Calculated properties

CsNdTe₂ in R3̄m | r2SCAN+rVV10 | energy of formation: -1.69 eV per atom
A15 Nb₃Pb in Pm3̄n | r²SCAN | energy of formation: 0.03 eV per atom [lab value: formation enthalpy -41.6 kJ/mol (high-temperature direct synthesis calorimetry)]
Li₂SnN₂ in P3̄m1 | r2SCAN+rVV10 | energy of formation: -0.43 eV per atom
KAgSrNb₆Cl₁₈ in R3 | HSE | energy of formation: -1.55 eV per atom
Bi₄Cu₄W₇TeO₃₂ in P1 | HSE | energy of formation: -1.62 eV per atom
Rb₃GeTe₃ in C2/c | r2SCAN+rVV10 | energy of formation: -0.97 eV per atom
FePt₂Cu in P4/mmm | r²SCAN | energy of formation: -0.31 eV per atom
AgCuHgGeTe4 in I-4 | r²SCAN | energy of formation: -0.14 eV per atom